DFT results

[r²SCAN] Mg4Pt3Sb4 in #215: crystallographic density Dx = 7.93 g cm⁻³, cohesive energy = 3.78 eV/atom, density of states at the Fermi level = 0.341 per eV per atom
[r²SCAN] silver orthothiophosphate in #8: volume per atom = 21 A^3/atom; vs expt.: Ag3PS4 (Pmn21): volume 21.32 Å³/atom (diffraction)